Computed values

[MACE-MPA-0 (machine-learned potential)] NiPtSe₂ [Pnnm] (remark: doubtful: it relaxed to a cell whose proportions differ from the given one's by over 8%): mean atomic volume = 18.2 Å³ per atom
[PBEsol] HfTi₄N₅ [I4/mmm], under uniaxial strain of +2.25% in the [110] direction: mean atomic volume = 9.9 Å³ per atom
[PET-OMat-S (machine-learned potential)] RhCo₃P [Pm3̄m]: E_f = 0.41 eV atom⁻¹
[MS0] Ni2AgSn [Ama2], at 4 GPa: electronic DOS in a window of about ±0.2 eV centered on the Fermi energy = 0.613 states/eV per atom
[M08-HX] AgLi₂LaBi₂ [P3̄m1], in the unit cell of NaLi₂LaBi₂: calculated smallest direct gap = 3.227 eV
[rVV10] ZrVPt₂Se₈ [P2/m]: mean atomic volume = 23.0 Å³ per atom
[HSE06] BaSr₅ZrO₈ [Immm]: cell length a = 7.166 Å, lattice parameter b = 7.329 Å, lattice constant c = 10.27 Å, calculated density = 4.894 g cm⁻³, average nearest-neighbor distance = 2.358 Å
[PBEsol] Fe₆PtPdNi₂ [P4mm], biaxial ε∥ = -1.5%, (001) plane: calculated energy band gap = 0.00 eV
[WC] MoPF6 [R-3]: maximum local spin moment = 1.685 μ_B
[PBEsol] TiNb2CrN4 [R3m]: magnetization M = 0.24 μ_B/atom
[PBEsol] W₇Ni [I4/mmm]: calculated energy band gap = 0.00 eV
[OFR2] TaNbZn₄Tl₂ [P4/mmm], biaxial ε∥ = +1%, (110) plane: calculated energy band gap = 0.00 eV
[rVV10] C₂H₁₂In₂N₂ [P2₁/c]: hole eff. mass (directional harmonic avg.) = 1.502 m0
[r2SCAN] CuGeSiP₃ [Cc]: calculated density = 3.864 g cm⁻³, average nearest-neighbor distance = 2.244 Å, cell length a = 6.465 Å, lattice parameter b = 11.20 Å, lattice constant c = 6.475 Å, β (conventional cell) = 109.4 degrees
[SCAN] Cd₂SnS₂Te [P3m1]: calculated energy band gap = 0.00 eV
[PET-MAD-S 1.6 (machine-learned potential)] Mg2AgBr5 [Cmcm]: E_f = -1.41 eV atom⁻¹
[r2SCAN] HfZr₂Rh₃ [Immm], biaxial ε∥ = -0.5%, (001) plane: cell length a = 3.236 Å, lattice parameter b = 4.350 Å, lattice constant c = 15.13 Å, calculated density = 10.44 g cm⁻³, average nearest-neighbor distance = 2.721 Å, shortest Hf nearest-neighbour distance = 2.702 Å
[HSE06] Pb₃CdSe₄ [I4/mmm]: threshold energy for strong absorption (10 per micrometer) = 1.903 eV, reflectivity at 589 nm = 49.24 %, real part of the complex refractive index at 589 nm = 5.508, real part of the complex refractive index at 193 nm = 1.046, absorption index k at 193 nm = 1.571
[r2SCAN] Ti₅Ga₃ [Cmmm]: mean atomic volume = 15.9 Å³ per atom [lab value: Ti5Ga3 (P63/mcm): volume = 16.55 Å³/atom (diffraction)]
[HISS] niobium(II) sulfide [P6̄m2]: electronic DOS in a window of about ±0.2 eV centered on the Fermi energy = 0.503 states/eV per atom, ⟨vF⟩ = 7.205 10⁵ m/s
[SCAN] CO2 [Pnma], started as Pnma: calculated smallest direct gap = 7.242 eV
[PBEsol+DMFT] Cr₃Pt₅ [P4/mmm], in the unit cell of V₃Pt₅: largest persistent d-electron local moment in the paramagnet = 3.088 μ_B, largest instantaneous d-shell magnetic moment = 3.447 μ_B
[r2SCAN] dialuminium titanium pentaoxide [Pnnm], +3% (010) biaxial strain, out-of-plane dimension fixed: average in-plane stress (tensile positive) = 9.885 GPa
[LDA] Sc2MnTeO8 [Cmmm], no spin: reflectivity at 589 nm = 29.13 %, real part of the complex refractive index at 589 nm = 2.840, absorption index k at 589 nm = 1.133, real part of the complex refractive index at 193 nm = 1.863, absorption index k at 193 nm = 1.564
[r2SCAN] MgAl [C2/m], on the lattice of MgGa: electronic DOS in a window of about ±0.2 eV centered on the Fermi energy = 0.421 states/eV per atom
[DD-r2SCANH] Sc₂GeO₅ [C2/c], under uniaxial strain of -2% in the [010] direction: calculated energy band gap = 7.62 eV
[TM] In₄Bi [P3̄m1]: mean atomic volume = 26.4 Å³ per atom
[PBEsol] Mn₂SiGe [P2₁], biaxial ε∥ = -0.8%, (001) plane: electronic DOS in a window of about ±0.2 eV centered on the Fermi energy = 0.679 states/eV per atom, degree of spin polarisation around EF = -42.49 %, maximum local spin moment = 1.072 μ_B, E(ε) − E(0) = 2.156 meV/atom, average in-plane stress (tensile positive) = -3.579 GPa
[HSE06] SrCrO₂ [P4/mmm], biaxial ε∥ = +2%, (100) plane: calculated energy band gap = 2.03 eV
[rev-vdW-DF2] Pb₃SnS₄ [Pmm2], under uniaxial strain of +1.2% in the [010] direction: mean atomic volume = 26.2 Å³ per atom
[r2SCAN] Hf₄CoNi₃Ge₄ [I4̄2m], biaxial ε∥ = +2%, (001) plane: cell length a = 5.467 Å, lattice constant c = 12.54 Å, calculated density = 10.98 g cm⁻³, average nearest-neighbor distance = 2.554 Å, shortest Co nearest-neighbour distance = 2.457 Å, d_max from Co to its first coordination shell = 2.760 Å
[HSE06] AgCd₂GaS₄ [I4̄2m]: cell length a = 5.840 Å, lattice constant c = 11.10 Å, calculated density = 4.656 g cm⁻³, average nearest-neighbor distance = 2.391 Å [lab value: AgCd2GaS4 (orthorhombic): density = 4.7557 g/cm³ (from X-ray cell)]